DFT results

1. CN$_{2}$V$_{3}$ in #164: GGA-PBE formation energy -0.83 eV/atom
2. CoAs2 in P21/c: PET-OMat-S (machine-learned potential) formation energy -0.31 eV/atom; vs experimental value: formation enthalpy -92.1 kJ/mol
3. barium tellurate in #88: GGA-PBE (remark: doubtful: it includes the strain energy of another functional's geometry) formation energy -1.54 eV/atom
4. epsilon-dititanium nitride in #136: GGA-PBE formation energy -1.38 eV/atom; vs experimental value: formation enthalpy -397.4 kJ/mol, or -1.373 eV/atom (handbook value quoted as experimental)
5. BrCl$_{3}$In$_{4}$ in #8: r²SCAN formation energy -0.94 eV/atom
6. KAgAlF$_{5}$ (potassium silver aluminum fluoride) in #47: PBE+D3(BJ) formation energy -2.71 eV/atom
7. Al$_{2}$In$_{2}$OS$_{5}$ in #5: GGA-PBEsol formation energy -0.99 eV/atom
8. Br$_{4}$Cd$_{3}$F$_{2}$ in #139: r²SCAN formation energy -1.45 eV/atom
9. spinel Lu$_{2}$MgS$_{4}$: SevenNet-l3i5 (machine-learned potential) formation energy -1.90 eV/atom
10. GeO$_{4}$SnZn in #74: optB88-vdW formation energy -1.52 eV/atom
11. Al$_{3}$As$_{6}$Ga$_{5}$InSb$_{3}$ in #157: PBE+D3(BJ) (remark: doubtful: it includes the strain energy of another functional's geometry) formation energy -0.23 eV/atom
12. SSb$_{2}$Te$_{2}$ in #160: PBE+D3(BJ) formation energy -0.17 eV/atom